| crystal | symmetry | system | measured | method | remark | result |
|---|---|---|---|---|---|---|
| tetragonal Sr₂ZnN₂ | I4/mmm | - | volume = 19.24 Å³/atom (diffraction) | PET-OMat-S (machine-learned potential) | - | V/N 19.5 Å³/atom |
| beta-NiZn | Pm3̄m | constrained to the NiAl lattice | - | LDA | - | net spin moment 0.00 μB per atom |
| tetragonal Ti₂NbCN₂ | I4mm | - | - | GGA-PBEsol | - | in-plane ρλ product 6.210 10⁻¹⁶ Ω m²; product of resistivity and electron mean free path along the c direction 16.08 10⁻¹⁶ Ω m²; Poisson's ratio from the Hill-averaged bulk and shear moduli 0.226; polycrystalline longitudinal sound velocity 9.409 km/s; transverse sound velocity v_t of the polycrystalline aggregate 5.599 km/s; θ_D from the mean sound velocity 858.5 K |
| rhombohedral GaBAsSb | R3m | - | - | SCAN | - | hole effective mass m_h* harmonically averaged over directions 0.151 m0 |
| ScAlIn2 | P4/mmm | - | - | GGA-PBEsol | - | DOS within ~0.4 eV of E_F 0.416 states/eV per atom; VRH shear modulus G 39.03 GPa; VRH-averaged elastic modulus E 99.35 GPa; frequency of the highest optical mode at Γ in the computed cell 244.9 cm⁻¹; ΔE_mix vs. Pm3̄m ScAl₃ and Pm3̄m ScIn₃ 47.41 meV atom⁻¹; Poisson's ratio from the Hill-averaged bulk and shear moduli 0.273 |
| half-Heusler TiNiSn | F-43m | - | - | GGA-PBE | - | hole effective mass m_h* harmonically averaged over directions 0.928 m0 |
| tetragonal GaAl₂N₃ | I4/mmm | uniaxial strain ∥ [100]: +3% | - | GGA-PBEsol | - | V/N 8.9 Å³/atom |
| trigonal HfWVC₃ | P3m1 | - | - | GGA-PBEsol | - | V/N 10.3 Å³/atom |
| rock-salt SrO | Fm-3m | - | formation enthalpy = -592 kJ/mol (NaCl type, 298 K) | GGA-PBE | - | enthalpy of formation -2.71 eV atom⁻¹ |
| w-AlN | - | - | - | GLLB-SC | - | electron band mass 0.32 m0 |
| trigonal MgBe₂N₂ | P3̄m1 | - | volume = 7.70 Å³/atom (diffraction) | PET-MAD-S 1.6 (machine-learned potential) | - | V/N 7.6 Å³/atom |
| rhombohedral AgBiTe₂ | R3̄m | - | - | PET-OMAD-S (machine-learned potential) | without LO-TO splitting | top zone-centre optical mode 117 cm⁻¹ |